Simulation summary

HSE06@PBE run on GaNbO2Se2, 2D form finished: calculated bandgap = 1.8 eV
AM05 run on 2H-gallium(III) antimonide, uniaxial [11-20] strain of +1.2% finished: calculated bandgap = 0.0 eV; vs expt.: GaSb (P63mc): band gap = 0.84 eV (nanostructure, monochromated valence EELS onset)
WC run on ScInAlN3 (C2/m), -1.2% biaxial strain in the (100) plane finished: calculated bandgap = 2.2 eV
HSE06 run on beta-trisilicon tetranitride (P6_3/m), initial structure: P63/m finished: calculated bandgap = 5.7 eV; vs expt.: Si3N4 (amorphous): band gap = 5.0 eV (stoichiometric)
B3LYP run on gallium monophosphide (F-43m), at the lattice parameters of InP finished: calculated bandgap = 0.7 eV; vs expt.: unstrained GaP (phase not stated): band gap = 2.34 eV (0 K value listed with Varshni parameters)
PBE run on α-aluminum trihydride finished: calculated bandgap = 2.2 eV; vs expt.: optical gap = 3.72 eV (powder, UV-vis diffuse reflectance absorption edge)
PBE0@PBE run on beryllium dibromide (Ibam) finished: calculated bandgap = 7.3 eV
HSE06@PBE run on CdS2Zn (R3m) finished: calculated bandgap = 2.4 eV